DFT results

Task: estimate the PET-OMat-S+D3(BJ) (machine-learned potential) result for 2H-silver aluminum oxide.
Answer: mean atomic volume 11.1 Å3/atom
In the lab, it shows a volume of 11.09 Å³/atom (diffraction).

Q: What does TPSS give for fcc Ir in Fm-3m?
A: The DOS within ~0.4 eV of EF is 0.970 states/eV per atom.

Task: estimate the PBE result for AlBP2 in P3m1 (biaxially strained by -1% in the (11-20) plane).
Answer: directionally averaged hole effective mass (harmonic mean) 0.418 m₀, E_strain 2.757 meV atom⁻¹ and average in-plane normal stress (+ tensile, − compressive) -2.724 GPa

Q: What does PBEsol give for TiWRuC in P63mc?
A: The ΔHf is -0.37 eV per atom.

Task: estimate the PBEsol result for ilmenite-type magnesium metastannate.
Answer: VRH shear modulus G 78.68 GPa, Young's modulus (Voigt–Reuss–Hill average) 201.4 GPa, elastic tensor component C11 288.9 GPa, elastic tensor component C12 124.2 GPa, elastic tensor component C13 83.63 GPa and elastic tensor component C33 228.9 GPa

Q: What does PBEsol give for IrSe2 (iridium diselenide) in P42/mnm?
A: The mean atomic volume is 20.4 Å3/atom.
Measurements on IrSe2 (Pnma) find a volume of 19.35 Å³/atom (diffraction).

Q: What does PBEsol give for B2 MgAg (biaxially strained by +3% in the (001) plane)?
A: The basal-plane ρλ is 9.176 10⁻¹⁶ Ω m², the ρ0 × λ (∥ c) is 9.101 10⁻¹⁶ Ω m² and the E_strain is 7.407 meV atom⁻¹.

Task: estimate the RPBE result for 3C-silicon carbide.
Answer: calculated Eg (direct) 4.523 eV
As measured, it has a smallest direct gap of 6.0 eV (cubic, 300 K).

Task: estimate the PET-OMAD-S (machine-learned potential) result for CsCl-type ruthenium aluminide (at p = 10 GPa).
Answer: mean atomic volume 12.6 Å3/atom
In experiments on RuAl (Pm-3m) at ambient pressure, the volume is 13.39 Å³/atom (diffraction).

Q: What does PBE give for ordered PtGe0.5Si0.5 in P4/mmm?
A: The mean atomic volume is 15.9 Å3/atom.

Q: What does PBE give for LaI2 (lanthanum diiodide) in Fm-3m?
A: The DOS within ~0.2 eV of EF is 1.992 states/eV per atom and the Fermi velocity averaged over the Fermi surface is 1.340 10⁵ m/s.

Task: estimate the revTPSS result for C14 SrMg2 in P63/mmc (on the lattice of BaMg2).
Answer: DOS within ~0.4 eV of EF 0.749 states/eV per atom